{"compound": "KO₃Br", "space_group": "R3m", "system": "-3% (0001) biaxial strain", "method": "DFT-PBE", "volume per atom [Å^3/atom]": 18.1, "measured": "unstrained KO3Br (R3m): volume 16.95 Å³/atom (diffraction)"}
{"compound": "galena (lead sulfide)", "system": "external pressure of 2 GPa", "method": "MACE-MPA-0 (machine-learned potential)", "volume per atom [Å^3/atom]": 26.3, "measured": "PbS (Fm-3m) at ambient pressure: volume 25.86 Å³/atom (120 K, diffraction)"}
{"compound": "Ni₂Cu", "space_group": "Fm-3m", "system": "external pressure of 20 GPa", "method": "EAM (force field)", "volume per atom [Å^3/atom]": 11.8}
{"compound": "FeB-type titanium monosilicide", "space_group": "Pnma", "system": "uniaxial strain ε = -3% along [100]", "method": "MACE-MPA-0 (machine-learned potential)", "volume per atom [Å^3/atom]": 14.6}